Simulation summary

PBE+D3(BJ) run on ordered SnS1.5Se0.5 in P3m1 finished: volume = 23.3 Å³ per atom
PBE+D3(BJ) run on AlB3N4 in Imm2 finished: volume = 9.9 Å³ per atom
DFT-LDA run on Al4C2Ge in R3m, at 2 gigapascals finished: volume = 13.5 Å³ per atom
GGA-PBEsol run on Pt2AgZn in Pmmm, +1% biaxial strain in the (100) plane finished: volume = 15.1 Å³ per atom
GGA-PBE run on IrO2 in P42/mnm, -0.8% uniaxial strain along [100] finished: volume = 10.9 Å³ per atom [measured: unstrained IrO2 (P42/mnm): volume = 10.68 Å³/atom (diffraction)]
r2SCAN meta-GGA run on Pt2Pd3Ge2Sn3 in P3m1 finished: volume = 20.1 Å³ per atom
GGA-PBE run on ordered Ge0.125Si0.875 in I-42m, -1.5% equibiaxial strain in (001) finished: volume = 20.5 Å³ per atom
MACE-MPA-0 (machine-learned potential) run on Ba3SrSn4O12 (barium strontium tin oxide) in Pmm2, ε_[100] = +2.4%, uniaxial finished: volume = 14.6 Å³ per atom
r2SCAN+D3(BJ) run on RbHg2AsSe in I-4m2 finished: volume = 33.6 Å³ per atom
GGA-PBE run on cubic InN, ε_[110] = +1.5%, uniaxial finished: volume = 16.4 Å³ per atom [measured: unstrained InN (P63mc): volume = 15.39 Å³/atom (diffraction)]
PET-OMat-S (machine-learned potential) run on rock-salt CdTe, ε_[110] = -0.75%, uniaxial finished: volume = 28.8 Å³ per atom [measured: unstrained CdTe (F-43m): volume = 34.01 Å³/atom (diffraction)]
PBE+D3(BJ) run on diamond-cubic Si in Fd-3m, at 8 gigapascals finished: volume = 18.5 Å³ per atom [measured: Si (Fd-3m) at ambient pressure: volume = 20.02 Å³/atom (300 K, diffraction)]
DFT-LDA run on WSeTe in P-6m2, +1.5% equibiaxial strain in (0001) finished: volume = 22.3 Å³ per atom
LAK run on intermetallic WMo5 in C2/m finished: volume = 16.3 Å³ per atom
MACE-MPA-0 (machine-learned potential) run on CsAuC2N2 in R-3 finished: volume = 29.2 Å³ per atom
SevenNet-0 (machine-learned potential) run on LaBiAl2O6 (lanthanum bismuth aluminum oxide) in P4/mmm finished: volume = 10.9 Å³ per atom
GGA-PBEsol run on RuIr2NbO8 in Imm2 finished: volume = 10.9 Å³ per atom
GGA-PBEsol run on ScTaSbP in P-6m2, P-6m2-ordered, unlike-pair fraction 30% finished: volume = 19.2 Å³ per atom
GGA-PBE run on BiIn3PAs3 in Amm2 finished: volume = 31.0 Å³ per atom
LAK run on ordered Sn0.125Si0.875 in Amm2, -1% equibiaxial strain in (001) finished: volume = 21.9 Å³ per atom
GFN1-xTB (tight binding) run on ordered WS1.25Se0.75 in Cm, Cm-ordered, unlike-pair fraction 35% finished: volume = 17.7 Å³ per atom
GGA-PBE run on BaAl2ZrO6 in P4/mmm, at 10 GPa finished: volume = 10.3 Å³ per atom
revTPSS run on LiCo6P4 in P-6m2 finished: volume = 10.8 Å³ per atom
PET-OMAD-S (machine-learned potential) run on GeSb in Fm-3m, +3% biaxial strain in the (001) plane finished: volume = 24.6 Å³ per atom
WC run on rock-salt VC in Fm-3m finished: volume = 8.8 Å³ per atom [measured: volume = 9.14 Å³/atom (diffraction)]
PET-OMat-S+D3(BJ) (machine-learned potential) run on Zn2SeTe in P3m1, +2% biaxial strain in the (0001) plane finished: volume = 26.2 Å³ per atom
PET-OMat-S (machine-learned potential) run on TmVO4 in I41/amd, -1% uniaxial strain along [110] finished: volume = 13.3 Å³ per atom [measured: unstrained TmVO4 (I41/amd): volume = 12.66 Å³/atom (diffraction)]
MEAM (force field) run on intermetallic CoPd in Pm-3m finished: volume = 13.2 Å³ per atom
GGA-PBE run on TaCrMoC3 (tantalum chromium molybdenum carbide) in P3m1, -1% equibiaxial strain in (0001) finished: volume = 10.0 Å³ per atom
PBE+U run on KLaMnO4 (potassium lanthanum manganese oxide) in P4/nmm finished: volume = 14.0 Å³ per atom
PET-MAD-S 1.6+D3(BJ) (machine-learned potential) run on CdMg3S3Te in P3m1 finished: volume = 25.3 Å³ per atom
PET-OMat-S (machine-learned potential) run on simple cubic Sn, input structure in space group R-3m finished: volume = 29.4 Å³ per atom [measured: Sn (I41/amd): volume = 27.06 Å³/atom (298 K, diffraction)]